Computed values

GaInAg2Se4 (space group I-42m, No. 121) was studied in r²SCAN, where its κ_ph,a (300 K, r2SCAN BTE) equals 1.09 W/m·K, its r2SCAN lattice thermal conductivity κ_L in the b direction at room temperature from the phonon Boltzmann equation equals 1.09 W/m·K, its c-axis phonon thermal conductivity κ_ph at room temperature (Boltzmann transport equation, r²SCAN meta-GGA) equals 0.79 W/m·K, its cutoff MFP giving half of the total lattice thermal conductivity at room temperature by the BTE with the r2SCAN meta-GGA equals 7.5 nm, its r2SCAN-BTE orientationally averaged lattice thermal conductivity at room temperature in the isotopically pure limit equals 1.00 W/m·K and its 4-phonon to total scattering rate ratio for heat-carrying modes (phonon BTE, r2SCAN, 300 K) equals 33.0 %.

lanthanum orthoantimonate (space group P2_1/c, No. 14) was studied in r²SCAN, where its κ_ph,a (300 K, r2SCAN BTE) equals 3.09 W/m·K, its r2SCAN lattice thermal conductivity κ_L in the b direction at room temperature from the phonon Boltzmann equation equals 4.82 W/m·K, its c-axis phonon thermal conductivity κ_ph at room temperature (Boltzmann transport equation, r²SCAN meta-GGA) equals 5.23 W/m·K, its cutoff MFP giving half of the total lattice thermal conductivity at room temperature by the BTE with the r2SCAN meta-GGA equals 37.8 nm, its r2SCAN-BTE orientationally averaged lattice thermal conductivity at room temperature in the isotopically pure limit equals 4.39 W/m·K and its 4-phonon to total scattering rate ratio for heat-carrying modes (phonon BTE, r2SCAN, 300 K) equals 8.4 %.

AlKTe2 (space group I4/mcm, No. 140) was studied in r²SCAN, where its κ_ph,a (300 K, r2SCAN BTE) equals 0.84 W/m·K, its r2SCAN lattice thermal conductivity κ_L in the b direction at room temperature from the phonon Boltzmann equation equals 0.84 W/m·K, its c-axis phonon thermal conductivity κ_ph at room temperature (Boltzmann transport equation, r²SCAN meta-GGA) equals 3.85 W/m·K, its cutoff MFP giving half of the total lattice thermal conductivity at room temperature by the BTE with the r2SCAN meta-GGA equals 11.0 nm, its r2SCAN-BTE orientationally averaged lattice thermal conductivity at room temperature in the isotopically pure limit equals 1.86 W/m·K and its 4-phonon to total scattering rate ratio for heat-carrying modes (phonon BTE, r2SCAN, 300 K) equals 23.1 %.

Within r2SCAN+rVV10, Ga2CuLiTe4 (space group I-4, No. 82) is found to have a κ_ph,a (300 K, r2SCAN BTE) of 7.69 W/m·K, a r2SCAN lattice thermal conductivity κ_L in the b direction at room temperature from the phonon Boltzmann equation of 7.69 W/m·K, a c-axis phonon thermal conductivity κ_ph at room temperature (Boltzmann transport equation, r²SCAN meta-GGA) of 7.90 W/m·K, a cutoff MFP giving half of the total lattice thermal conductivity at room temperature by the BTE with the r2SCAN meta-GGA of 177.7 nm, a r2SCAN-BTE orientationally averaged lattice thermal conductivity at room temperature in the isotopically pure limit of 7.92 W/m·K and a 4-phonon to total scattering rate ratio for heat-carrying modes (phonon BTE, r2SCAN, 300 K) of 17.0 %.

KH (space group Fm-3m) was studied in r²SCAN, where its κ_ph,a (300 K, r2SCAN BTE) equals 7.88 W/m·K, its r2SCAN lattice thermal conductivity κ_L in the b direction at room temperature from the phonon Boltzmann equation equals 7.88 W/m·K, its c-axis phonon thermal conductivity κ_ph at room temperature (Boltzmann transport equation, r²SCAN meta-GGA) equals 7.88 W/m·K, its cutoff MFP giving half of the total lattice thermal conductivity at room temperature by the BTE with the r2SCAN meta-GGA equals 27.7 nm, its r2SCAN-BTE orientationally averaged lattice thermal conductivity at room temperature in the isotopically pure limit equals 8.22 W/m·K and its 4-phonon to total scattering rate ratio for heat-carrying modes (phonon BTE, r2SCAN, 300 K) equals 31.7 %.

Y2Mn2O7 (space group Fd-3m) was studied in r²SCAN (remark: without scattering by spins), where its κ_ph,a (300 K, r2SCAN BTE) equals 5.23 W/m·K, its r2SCAN lattice thermal conductivity κ_L in the b direction at room temperature from the phonon Boltzmann equation equals 5.23 W/m·K, its c-axis phonon thermal conductivity κ_ph at room temperature (Boltzmann transport equation, r²SCAN meta-GGA) equals 5.23 W/m·K, its r2SCAN-BTE orientationally averaged lattice thermal conductivity at room temperature in the isotopically pure limit equals 5.24 W/m·K and its lattice contribution to the thermal conductivity at room temperature, maximized over direction (Boltzmann equation, r2SCAN functional) equals 5.23 W/m·K.

Within r²SCAN, Ca3SrO4 (space group Pm-3m, No. 221) is found to have a κ_ph,a (300 K, r2SCAN BTE) of 11.02 W/m·K, a r2SCAN lattice thermal conductivity κ_L in the b direction at room temperature from the phonon Boltzmann equation of 11.02 W/m·K, a c-axis phonon thermal conductivity κ_ph at room temperature (Boltzmann transport equation, r²SCAN meta-GGA) of 11.02 W/m·K, a cutoff MFP giving half of the total lattice thermal conductivity at room temperature by the BTE with the r2SCAN meta-GGA of 72.9 nm, a r2SCAN-BTE orientationally averaged lattice thermal conductivity at room temperature in the isotopically pure limit of 11.10 W/m·K and a 4-phonon to total scattering rate ratio for heat-carrying modes (phonon BTE, r2SCAN, 300 K) of 9.0 %.

Within r²SCAN, Ca3AlN3 (space group P21/c) is found to have a κ_ph,a (300 K, r2SCAN BTE) of 3.32 W/m·K, a r2SCAN lattice thermal conductivity κ_L in the b direction at room temperature from the phonon Boltzmann equation of 3.23 W/m·K, a c-axis phonon thermal conductivity κ_ph at room temperature (Boltzmann transport equation, r²SCAN meta-GGA) of 3.43 W/m·K, a cutoff MFP giving half of the total lattice thermal conductivity at room temperature by the BTE with the r2SCAN meta-GGA of 19.3 nm, a r2SCAN-BTE orientationally averaged lattice thermal conductivity at room temperature in the isotopically pure limit of 3.33 W/m·K and a 4-phonon to total scattering rate ratio for heat-carrying modes (phonon BTE, r2SCAN, 300 K) of 9.2 %.

MgSnP2 (space group I-42d) was studied in r²SCAN, where its κ_ph,a (300 K, r2SCAN BTE) equals 18.48 W/m·K, its r2SCAN lattice thermal conductivity κ_L in the b direction at room temperature from the phonon Boltzmann equation equals 18.48 W/m·K, its c-axis phonon thermal conductivity κ_ph at room temperature (Boltzmann transport equation, r²SCAN meta-GGA) equals 21.53 W/m·K, its cutoff MFP giving half of the total lattice thermal conductivity at room temperature by the BTE with the r2SCAN meta-GGA equals 256.3 nm, its r2SCAN-BTE orientationally averaged lattice thermal conductivity at room temperature in the isotopically pure limit equals 20.68 W/m·K and its 4-phonon to total scattering rate ratio for heat-carrying modes (phonon BTE, r2SCAN, 300 K) equals 7.6 %.

Within r²SCAN, Y3ScO6 (space group Ia-3) is found to have a κ_ph,a (300 K, r2SCAN BTE) of 8.89 W/m·K, a r2SCAN lattice thermal conductivity κ_L in the b direction at room temperature from the phonon Boltzmann equation of 8.89 W/m·K, a c-axis phonon thermal conductivity κ_ph at room temperature (Boltzmann transport equation, r²SCAN meta-GGA) of 8.89 W/m·K, a cutoff MFP giving half of the total lattice thermal conductivity at room temperature by the BTE with the r2SCAN meta-GGA of 70.6 nm, a r2SCAN-BTE orientationally averaged lattice thermal conductivity at room temperature in the isotopically pure limit of 8.90 W/m·K and a 4-phonon to total scattering rate ratio for heat-carrying modes (phonon BTE, r2SCAN, 300 K) of 1.9 %.

In5AgS8 (space group F-43m, No. 216) was studied in r²SCAN, where its κ_ph,a (300 K, r2SCAN BTE) equals 2.30 W/m·K, its r2SCAN lattice thermal conductivity κ_L in the b direction at room temperature from the phonon Boltzmann equation equals 2.30 W/m·K, its c-axis phonon thermal conductivity κ_ph at room temperature (Boltzmann transport equation, r²SCAN meta-GGA) equals 2.30 W/m·K, its cutoff MFP giving half of the total lattice thermal conductivity at room temperature by the BTE with the r2SCAN meta-GGA equals 61.5 nm, its r2SCAN-BTE orientationally averaged lattice thermal conductivity at room temperature in the isotopically pure limit equals 2.30 W/m·K and its 4-phonon to total scattering rate ratio for heat-carrying modes (phonon BTE, r2SCAN, 300 K) equals 9.4 %. Measurements on In5AgS8 (alloy, Fd-3m) find a thermal conductivity of 2.6 W/(m K) (300 K, absolute steady-state method).

Within r²SCAN, sodium zinc orthosilicate (space group Pc, No. 7) is found to have a κ_ph,a (300 K, r2SCAN BTE) of 5.11 W/m·K, a r2SCAN lattice thermal conductivity κ_L in the b direction at room temperature from the phonon Boltzmann equation of 4.21 W/m·K, a c-axis phonon thermal conductivity κ_ph at room temperature (Boltzmann transport equation, r²SCAN meta-GGA) of 5.76 W/m·K, a cutoff MFP giving half of the total lattice thermal conductivity at room temperature by the BTE with the r2SCAN meta-GGA of 56.6 nm, a r2SCAN-BTE orientationally averaged lattice thermal conductivity at room temperature in the isotopically pure limit of 5.31 W/m·K and a 4-phonon to total scattering rate ratio for heat-carrying modes (phonon BTE, r2SCAN, 300 K) of 11.0 %.

Within r²SCAN, spinel ZnIn2O4 (space group Fd-3m) is found to have a κ_ph,a (300 K, r2SCAN BTE) of 18.20 W/m·K, a r2SCAN lattice thermal conductivity κ_L in the b direction at room temperature from the phonon Boltzmann equation of 18.20 W/m·K, a c-axis phonon thermal conductivity κ_ph at room temperature (Boltzmann transport equation, r²SCAN meta-GGA) of 18.20 W/m·K, a cutoff MFP giving half of the total lattice thermal conductivity at room temperature by the BTE with the r2SCAN meta-GGA of 123.2 nm, a r2SCAN-BTE orientationally averaged lattice thermal conductivity at room temperature in the isotopically pure limit of 18.40 W/m·K and a 4-phonon to total scattering rate ratio for heat-carrying modes (phonon BTE, r2SCAN, 300 K) of 5.0 %.

AlIn2Sb3 (space group I-4m2, No. 119) was studied in r2SCAN+rVV10, where its κ_ph,a (300 K, r2SCAN BTE) equals 13.62 W/m·K, its r2SCAN lattice thermal conductivity κ_L in the b direction at room temperature from the phonon Boltzmann equation equals 13.62 W/m·K, its c-axis phonon thermal conductivity κ_ph at room temperature (Boltzmann transport equation, r²SCAN meta-GGA) equals 8.02 W/m·K, its cutoff MFP giving half of the total lattice thermal conductivity at room temperature by the BTE with the r2SCAN meta-GGA equals 237.1 nm, its r2SCAN-BTE orientationally averaged lattice thermal conductivity at room temperature in the isotopically pure limit equals 11.82 W/m·K and its four-phonon contribution to the total scattering rate of heat-carrying phonons at room temperature (dispersion-corrected r2SCAN) equals 20.2 %.

AgCd2AlSe2S2 (space group Cm) was studied in r2SCAN+rVV10, where its κ_ph,a (300 K, r2SCAN BTE) equals 0.66 W/m·K, its r2SCAN lattice thermal conductivity κ_L in the b direction at room temperature from the phonon Boltzmann equation equals 1.31 W/m·K, its c-axis phonon thermal conductivity κ_ph at room temperature (Boltzmann transport equation, r²SCAN meta-GGA) equals 0.81 W/m·K, its cutoff MFP giving half of the total lattice thermal conductivity at room temperature by the BTE with the r2SCAN meta-GGA equals 6.6 nm, its r2SCAN-BTE orientationally averaged lattice thermal conductivity at room temperature in the isotopically pure limit equals 0.93 W/m·K and its 4-phonon to total scattering rate ratio for heat-carrying modes (phonon BTE, r2SCAN, 300 K) equals 30.3 %.

Within r2SCAN+rVV10, Th4AuSe3 (space group I4/mmm, No. 139) (remark: without scattering by electrons; metallic, and in good metals electrons carry most of the heat; the lattice part leaves out scattering by electrons, so may be too high) is found to have a κ_ph,a (300 K, r2SCAN BTE) of 28.95 W/m·K, a r2SCAN lattice thermal conductivity κ_L in the b direction at room temperature from the phonon Boltzmann equation of 28.95 W/m·K, a c-axis phonon thermal conductivity κ_ph at room temperature (Boltzmann transport equation, r²SCAN meta-GGA) of 20.35 W/m·K, a r2SCAN-BTE orientationally averaged lattice thermal conductivity at room temperature in the isotopically pure limit of 26.26 W/m·K and a lattice contribution to the thermal conductivity at room temperature, maximized over direction (Boltzmann equation, r2SCAN functional) of 28.95 W/m·K.